tetragonal Zn₄S₂SeTe (P-4m2) / AM05 / volume 22.7 Å³/atom
tetragonal CaAu₃Ga (I4mm) / r2SCAN / volume 20.8 Å³/atom [measured: CaAu3Ga (Pa-3): volume 18.77 Å³/atom (273 K, diffraction)]
monoclinic LaScZr₂P₄ (P2₁/m), m/n superlattice, m = 2, n = 2 / PBEsol / volume 19.9 Å³/atom
triclinic SrCaMo₂O₈ (P-1), m/n superlattice, m = 2, n = 2 / r2SCAN / volume 13.8 Å³/atom
monoclinic Mo₂Fe₃Co₂Ni₃ (Pc), m/n superlattice, m = 2, n = 2 / r2SCAN (remark: doubtful: it relaxed to a cell whose proportions differ from the given one's by over 8%) / volume 11.9 Å³/atom
orthorhombic TaCoPtAl (Pmma) / MACE-MPA-0 (machine-learned potential) / volume 14.4 Å³/atom
tetragonal V₆GaNi (P-4m2), m/n superlattice, m = 2, n = 2 / PBEsol / volume 12.7 Å³/atom
LiYbAg2SbP (P-3m1), 2 + 2 superlattice / PET-OMat-S (machine-learned potential) / volume 19.6 Å³/atom
orthorhombic HfSn₂ (Cmcm) / PET-MAD-S 1.6 (machine-learned potential) / volume 22.6 Å³/atom
HfZrCu2Sn4 (P4mm) / PET-OMat-S (machine-learned potential) / volume 20.2 Å³/atom
tetragonal Rh₃Mg₂In (P4/mmm) / r2SCAN / volume 15.3 Å³/atom
rhombohedral Bi₄TeSeS (R3m), m/n superlattice, m = 1, n = 1 / rVV10 / volume 32.4 Å³/atom
tetragonal Fe₂Co₄AlGa (P4/nmm), m/n superlattice, m = 2, n = 2 / MACE-MPA-0 (machine-learned potential) / volume 11.8 Å³/atom
trigonal ordered ZnSe₀.₅S₀.₅ (P3m1), m/n superlattice, m = 2, n = 2 / r2SCAN / volume 21.1 Å³/atom
cubic MnCo₂Al (Fm-3m) / WC / volume 11.3 Å³/atom
tetragonal CuBS₂ (I-42d) / r2SCAN / volume 14.0 Å³/atom
orthorhombic Fe₂CoPdNi₄ (Pmma), m/n superlattice, m = 2, n = 2 / EAM (force field) / volume 11.7 Å³/atom
hexagonal BaMg₃Ag₂ (P6/mmm) / PBEsol / volume 24.6 Å³/atom
trigonal TaPtSe₄ (P-3m1), m/n superlattice, m = 2, n = 2 / r2SCAN+D3(BJ) / volume 22.2 Å³/atom
orthorhombic Ca₄Pt₄ZnCd (Pmmm), m/n superlattice, m = 1, n = 1 / PBEsol / volume 21.1 Å³/atom
TaNbMn2Ni4 (P4/mmm), 1 + 1 superlattice / PBEsol / volume 12.2 Å³/atom
cubic MnCr (Pm-3m), m/n superlattice, m = 1, n = 1 / BEEF-vdW / volume 11.3 Å³/atom
monoclinic Rb₂SrCaAsP (Pm), m/n superlattice, m = 2, n = 2 / HSE06 / volume 36.4 Å³/atom
orthorhombic Zr₂Mn₂Co₂SnPb (Pmn2₁), m/n superlattice, m = 2, n = 2 / r2SCAN+rVV10 (remark: doubtful: the cells may be in different spin or electronic states, so their differences needn't come from the stated change) / volume 16.7 Å³/atom
monoclinic Ba₂ZnHgO₄ (P2/m), m/n superlattice, m = 1, n = 1 / r2SCAN / volume 23.2 Å³/atom
tetragonal Th₂CuAgAs₂O₂ (P-4m2) / PBEsol / volume 16.9 Å³/atom
tetragonal Ta₄MnP (P4/mcc) / MACE-MPA-0 (machine-learned potential) / volume 15.9 Å³/atom
Nb2W2C3 (C2/m) / PET-MAD-S 1.6 (machine-learned potential) / volume 11.8 Å³/atom
orthorhombic Ca₂CdZnSe₄ (Pmm2) / HSE06 / volume 30.5 Å³/atom
tetragonal Sc₂AuCd (P4/mmm) / r2SCAN+SOC / volume 20.4 Å³/atom
orthorhombic TiSnS₄ (Imma), m/n superlattice, m = 1, n = 1 / r2SCAN / volume 21.9 Å³/atom
tetragonal USbSe (P4/nmm) / PBEsol / volume 23.6 Å³/atom [measured: volume 25.20 Å³/atom (diffraction)]